Calculated properties

compound; symmetry; case; functional; remark; result; observed
La2Cu4Zn3In; P-4m2, tetragonal; neutral missing Cu atom (VCu) (site 2 of 3), 30-atom cell; WC; -; DOS within ~0.4 eV of E_F 0.679 states/eV per atom; -
Sc2FeRuCo4C2; I4/mmm, tetragonal; -; MACE-MPA-0 (machine-learned potential); -; formation energy -0.27 eV per atom; -
Rh2CoAl4; P4/mmm, tetragonal; neutral Rh on the Co site (RhCo), 28-atom cell; r2SCAN; -; DOS within ~0.4 eV of E_F 0.407 states/eV per atom; -
Fe2Co3Ni2; R3m; -; r2SCAN; -; "DOS within ~0.2 eV of E_F 0.770 states/eV per atom; degree of spin polarisation around E_F -66.32 %; largest local magnetic moment (spin contribution) 2.891 μB"; -
MnNiS4; C2/m, monoclinic; sheet, 2 layers; r2SCAN; -; calculated band gap E_g 0.00 eV; -
Ca3Ni2Sn4; C2/m, monoclinic; Sn-site Ga (GaSn) (9-fold site), 1 in 16; r2SCAN; -; DOS within ~0.4 eV of E_F 0.487 states/eV per atom; -
RhNi2Te6; P-31m, trigonal; -; HSE06; doubtful: it includes the strain energy of another functional's geometry; formation energy -0.39 eV per atom; -
Ag3Zn4Al4; P-1, triclinic; (100)-oriented surface, 9.4 Å film; PBEsol; -; calculated band gap E_g 0.00 eV; -
SrSb2; P21/m, monoclinic; -; r2SCAN; -; V/N 32.6 Å^3/atom; -
AlIn2Ga3PAs5; R3, rhombohedral; -; PBEsol; doubtful: the gap is so narrow that the bands may be crossed or inverted; calculated band gap E_g 0.11 eV; -
MoPd2Au2; P-3m1, trigonal; (10-10)-oriented surface, 7.2 Å film; r2SCAN; -; work function φ 4.90 eV; -
Ba2IrO4; P4/mmm, tetragonal; -; LDA; "not the ground state; doubtful: the moment doesn't fit the electron count, so bands are partly filled on this k-mesh"; largest local magnetic moment (spin contribution) 1.453 μB; Ba2IrO4 (I4/mmm): ordered moment 0.34 μB (for Ir, muon spin rotation)